Computed values

KLiPdCl6 (P312), -1.6% biaxial strain in the (11-20) plane by DD-RSH-CAM -> calculated smallest direct gap 4.292 eV
1T-hafnium(IV) selenide (P-3m1), +0.8% uniaxial strain along [1-100] by HSE06+D3 -> calculated smallest direct gap 2.178 eV, energy relative to the unstrained cell 0.532 meV/atom, uniaxial stress, positive in tension 0.902 GPa; vs lab value: unstrained HfSe2 (1T, P-3m1): smallest direct gap = 2.02 eV (reflectivity)
ordered Mg<sub>0.75</sub>Cd<sub>0.25</sub>S (R-3m), on the lattice of Mg3ZnS4 by DD-r2SCANH -> calculated smallest direct gap 4.097 eV
cubic HfCaF<sub>6</sub> by hybrid DFT (HSE06) -> calculated smallest direct gap 9.525 eV
ordered Rb<sub>0.8</sub>Li<sub>0.2</sub>I (R-3m) by DFT (r2SCAN) -> calculated smallest direct gap 4.293 eV
Ge2PtS6 (C2/m) by r2SCAN+rVV10 -> calculated smallest direct gap 1.462 eV
ZnMg<sub>2</sub>O<sub>3</sub> (Cc), +1.2% biaxial strain in the (001) plane by hybrid DFT (HSE06) -> calculated smallest direct gap 4.025 eV
CuPt-ordered In<sub>0.5</sub>Al<sub>0.5</sub>P, -2% biaxial strain in the (0001) plane by DSH -> calculated smallest direct gap 2.451 eV; vs lab value: In0.5Al0.5P (zincblende random alloy, F-43m): smallest direct gap = 2.6 eV (film, low-temperature optical absorption)
Au<sub>2</sub>SiS<sub>3</sub> (Cc) by HISS+SOC -> calculated smallest direct gap 3.370 eV, hole mass (harmonic mean over directions) 0.685 m_e
rock-salt magnesium selenide by RS-DDH -> calculated smallest direct gap 3.606 eV; vs lab value: MgSe (zincblende, F-43m): band gap = 4.0 eV
SrS2 (C2/c), on the lattice of SrSe2 by TASK -> calculated smallest direct gap 2.375 eV
Al<sub>2</sub>In<sub>2</sub>P<sub>3</sub>As (P3m1) by LDA (VWN) -> calculated smallest direct gap 0.825 eV
calcium thioaluminate (R-3m) by vdW-DF3-opt2 -> calculated smallest direct gap 1.564 eV; vs lab value: CaAl2S4 (Fddd): band gap = 4.63 eV (single crystal, 300 K, optical energy gap)
Ba<sub>2</sub>K<sub>2</sub>AsP (P-4m2) by r2SCAN+D3(BJ) -> calculated smallest direct gap 1.401 eV
GaInBaTe<sub>4</sub> (P-42m) by hybrid DFT (HSE06) -> calculated smallest direct gap 1.428 eV
dilanthanum trisulfide (Fddd) by hybrid DFT (HSE06) -> calculated smallest direct gap 3.236 eV; vs lab value: La2S3 (γ, Th3P4-defect structure, I-43d): optical gap = 2.9 eV
Cs2H2SSe (Pm), on the lattice of Rb2H2SSe by revPBE0 -> calculated smallest direct gap 4.946 eV
Ca<sub>6</sub>SSe<sub>3</sub>Te<sub>2</sub> (C2/m) by PBE0+SOC -> calculated smallest direct gap 3.210 eV
CaMg2Bi2 (P-3m1), +1.5% biaxial strain in the (0001) plane, other dimensions held by hybrid DFT (HSE06) -> calculated smallest direct gap 0.862 eV
AlB<sub>2</sub>N<sub>3</sub> (P6<sub>3</sub>mc), -1% biaxial strain in the (0001) plane by DD-RSH-CAM -> calculated smallest direct gap 7.358 eV
GaInCu<sub>2</sub>Se<sub>3</sub>S (P1) by hybrid DFT (HSE06) -> calculated smallest direct gap 1.255 eV
LuSi<sub>2</sub>NbO<sub>8</sub> (I-4), on the lattice of ScSi2NbO8 by DSH+SOC -> calculated smallest direct gap 5.557 eV
Na<sub>3</sub>Fr<sub>2</sub>I<sub>2</sub>Br<sub>3</sub> (C2/m) by DFT (r2SCAN) -> calculated smallest direct gap 4.160 eV
titanium disulphide (P4<sub>2</sub>/mnm), at 2 GPa by HISS (remark: doubtful) -> calculated smallest direct gap 0.639 eV
cubic dimagnesium silicide by vdW-DF3-opt2 -> calculated smallest direct gap 1.881 eV; vs lab value: smallest direct gap = 2.1 eV (fluorite, Γ15 to Γ1 transition, from optical spectra)
Pd<sub>4</sub>Zr<sub>3</sub>As<sub>4</sub> (I-42m) by rev-vdW-DF2 -> calculated smallest direct gap 0.902 eV
SnCaCl<sub>4</sub> (C2/m) by hybrid DFT (HSE06) -> calculated smallest direct gap 3.945 eV
Sr2IrH5 (I4mm), +2.4% uniaxial strain along [001] by evGW@r2SCAN -> calculated smallest direct gap 1.928 eV
RbSbO<sub>2</sub> (C2/c), on the lattice of CsSbO2 by revPBE0 -> calculated smallest direct gap 4.082 eV
AuRb<sub>2</sub>Cl (R-3m) by hybrid DFT (HSE06) -> calculated smallest direct gap 3.557 eV
GeSb<sub>2</sub>Se<sub>4</sub> (R-3m), -2.25% uniaxial strain along [0001], other dimensions held by r2SCAN+rVV10 (remark: doubtful: the gap is so narrow that the bands may be crossed or inverted) -> calculated smallest direct gap 0.118 eV
Pb<sub>2</sub>HgCl<sub>4</sub> (C2/m) by DD-RSH-CAM -> calculated smallest direct gap 3.428 eV